Calculated properties

[r2SCAN meta-GGA] Cd5ZnS3Se3 (P3m1): electron effective mass = 0.13 m_e
[r2SCAN meta-GGA] SbB3P3As (Cm): formation energy = 0.1 eV/atom
[rev-vdW-DF2] HfPt2S2Se4 (P3m1), -1.6% biaxial strain in the (0001) plane: volume = 21 Å³/atom
[HSE06 hybrid DFT] MgIrRhAl (F-43m), +2% biaxial strain parallel to (001): calculated band gap = 0.0 eV
[r2SCAN meta-GGA] CrRu5Si4 (P4/mmm) (remark: not the ground state): volume = 13 Å³/atom
[optB88-vdW] CrW2CN2 (I4/mmm): density of states within about 0.2 eV of the Fermi level = 0.621 states/eV per atom
[r2SCAN meta-GGA] Cs2InBiI6 (Fm-3m), +1.5% biaxial strain parallel to (111): volume = 50 Å³/atom
[r2SCAN+D3(BJ)] Sr3In2O4Te2 (R-3m), at 3 GPa (remark: doubtful: it relaxed to a cell whose proportions differ from the given one's by over 8%): volume = 19 Å³/atom
[r2SCAN meta-GGA] PdAgCuS4 (Imma), at 3 GPa: longest distance from Ag to its first shell of neighbours = 2.458 Å, change in volume = -3.488 %
[DFT-LDA] CaTaNO2 (I4/mcm): hole mass (harmonic mean over directions) = 0.407 m_e
[DFT (PBEsol)] TaCoCu4 (F-43m): density of states within about 0.2 eV of the Fermi level = 0.413 states/eV per atom
[mBJ] NaBiTi2O6 (R3), -2.4% biaxial strain parallel to (0001): calculated smallest direct gap = 3.442 eV [experiment: unstrained Na0.5Bi0.5TiO3 (alloy, R3c): optical gap = 3.03 eV (ceramic, direct-gap Tauc extrapolation, UV-visible Tauc plot)]
[r2SCAN meta-GGA] Cr2B (I4/mcm): volume = 9 Å³/atom [experiment: volume = 9.67 Å³/atom (diffraction)]
[HSE06 hybrid DFT] ZrSnSi2O8 (I-4), -3% biaxial strain parallel to (001): calculated band gap = 5.1 eV
[r2SCAN meta-GGA] MgHg4Zn2Se7 (Imm2): volume = 27 Å³/atom
[vdW-DF-cx] CuAsO4 (C2/m) (remark: doubtful: it relaxed to a cell whose proportions differ from the given one's by over 8%): electron effective mass = 2.00 m_e